First-principles data

Compound  Symmetry  Case  Functional  Volume [Å³/atom]  measured
cubic Cu3AsS4  #215  uniaxial strain ε = +3% along [001]  PBEsol  18  unstrained Cu3AsS4 (Pmn21): volume = 18.37 Å³/atom (diffraction)
trigonal In5AlAs4Sb2  #156  -  r2SCAN+SOC  30  -
Rb4Mg2SnSi  Amm2  -  r2SCAN  41  -
tetragonal CoPd4Sn5  #123  -  MACE-MPA-0 (machine-learned potential)  19  -
orthorhombic KU2Te6  #71  -  MACE-MPA-0 (machine-learned potential)  34  -
orthorhombic Co5Al  #38  magnetic ordering: ferromagnetic  PBEsol  11  -
wolframite-type scandium orthotantalate  -  -  r2SCAN  12  -
HfTi2Si3  C2/c  -  PBEsol  15  -